Computed values

As measured, unstrained Mo3InTe3 (P63/m) has a band gap of 0 eV (a metal, no gap). HSE06 gives Mo$_{3}$InTe$_{3}$ in #176 ([11$\bar{2}$0] axis strained uniaxially by +2%) a theoretical E$_{g}$ of 0.0 eV.
PBEsol gives Pb2ZrHfO6 in Pmm2 a theoretical E$_{g}$ of 2.1 eV.
Experimentally, unstrained Cu2ZnSnSe4 (kesterite, I-4) has a band gap of 1.05 eV (300 K, direct). PBEsol predicts that kesterite Cu2ZnSnSe4 in I-4 (+1% biaxial strain in the (001) plane) has a theoretical E$_{g}$ of 0.0 eV.
In the lab, unstrained CdAl2S4 (I-4) shows a band gap of 3.82 eV (single crystal, 295 K, transmittance and reflectance). rev-vdW-DF2 predicts that defect chalcopyrite CdAl$_{2}$S$_{4}$ (biaxial ε$_{∥}$ = +2%, (110) plane) has a theoretical E$_{g}$ of 2.6 eV.